Calculated properties

We ran r2SCAN on MnP-type zirconium monotelluride (under 2 GPa pressure) and found that its lattice constant a is 7.397 Å, its lattice constant b is 3.776 Å, its lattice constant c is 6.950 Å, its density is 7.487 g/cm³, its mean distance to the nearest neighbour is 2.871 Å and its shortest distance from Te to its first shell of neighbours is 2.871 Å. Measurements on ZrTe (Pnma) find a = 7.391, b = 3.772, c = 6.943 Å (293 K, diffraction, on the paper's own axes). When NiGe₄ (space group P3₁21, trigonal) (biaxial ε∥ = +1%, (0001) plane) is calculated with r2SCAN, the lattice constant a is 6.160 Å, the lattice constant c is 7.700 Å, the density is 6.874 g/cm³, the mean distance to the nearest neighbour is 2.488 Å, the shortest distance from Ge to its first shell of neighbours is 2.464 Å and the longest distance from Ge to its first shell of neighbours is 3.023 Å. When Zr5Au3 (space group P4/mmm) is calculated with PBEsol, the lattice constant a is 3.279 Å, the lattice constant c is 15.00 Å, the density is 10.78 g/cm³ and the mean distance to the nearest neighbour is 2.927 Å. When PdNi₅B₂ (space group Immm, orthorhombic) is calculated with r2SCAN, the lattice constant a is 2.987 Å, the lattice constant b is 5.083 Å, the lattice constant c is 10.69 Å, the density is 8.624 g/cm³ and the mean distance to the nearest neighbour is 2.074 Å. When Nb2MoIr3Co6 (space group Pmmm) is calculated with PBEsol, the lattice constant a is 3.688 Å, the lattice constant b is 3.695 Å, the lattice constant c is 11.06 Å, the density is 13.36 g/cm³, the mean distance to the nearest neighbour is 2.572 Å and the shortest distance from Nb to its first shell of neighbours is 2.522 Å. When YSc₃In₂N₆ (space group Amm2, orthorhombic) (biaxial ε∥ = -2.4%, (001) plane) is calculated with r2SCAN, the lattice constant a is 4.534 Å, the lattice constant b is 4.534 Å, the lattice constant c is 14.16 Å, the density is 6.134 g/cm³, the mean distance to the nearest neighbour is 2.255 Å and the shortest distance from In to its first shell of neighbours is 2.267 Å. We ran HSE06 on Ca₂CdPBi (space group Cmc2₁, orthorhombic) (uniaxial [100] strain of -0.75%) and found that its lattice constant a is 4.396 Å, its lattice constant b is 17.59 Å, its lattice constant c is 7.012 Å, its density is 5.298 g/cm³, its mean distance to the nearest neighbour is 2.865 Å and its shortest distance from Cd to its first shell of neighbours is 2.680 Å. We ran r2SCAN on CaYB₂S₆ (space group R3̄, rhombohedral) (under 1.5 GPa pressure) and found that its lattice constant a is 6.137 Å, its lattice constant c is 20.37 Å, its density is 2.571 g/cm³, its mean distance to the nearest neighbour is 1.994 Å, its shortest distance from Ca to its first shell of neighbours is 2.801 Å and its longest distance from Ca to its first shell of neighbours is 2.801 Å. When Ag₂MoBr₆ (space group R3̄, rhombohedral) is calculated with r2SCAN+rVV10, the lattice constant a is 6.867 Å, the lattice constant c is 17.82 Å, the density is 5.415 g/cm³, the mean distance to the nearest neighbour is 2.623 Å, the shortest distance from Ag to its first shell of neighbours is 2.811 Å and the longest distance from Ag to its first shell of neighbours is 2.851 Å. We ran r2SCAN+D3(BJ) on C₂H₈IN (space group C2/m, monoclinic) (under 1.5 GPa pressure) and found that its lattice constant a is 10.16 Å, its lattice constant b is 9.462 Å, its lattice constant c is 5.270 Å, its density is 2.380 g/cm³, its mean distance to the nearest neighbour is 1.187 Å and its shortest distance from H to its first shell of neighbours is 1.039 Å. We ran r2SCAN on barium hexafluoroplumbate(IV) (space group R3̄, rhombohedral) and found that its lattice constant a is 7.427 Å, its lattice constant c is 7.515 Å, its density is 6.364 g/cm³ and its mean distance to the nearest neighbour is 2.174 Å. We ran r2SCAN on Ca₃PdGa₃Ge₂ (space group P6̄2m, hexagonal) (biaxial ε∥ = +2%, (0001) plane) and found that its lattice constant a is 7.105 Å, its lattice constant c is 4.304 Å, its density is 5.128 g/cm³, its mean distance to the nearest neighbour is 2.824 Å, its shortest distance from Ca to its first shell of neighbours is 2.987 Å and its longest distance from Ca to its first shell of neighbours is 3.685 Å.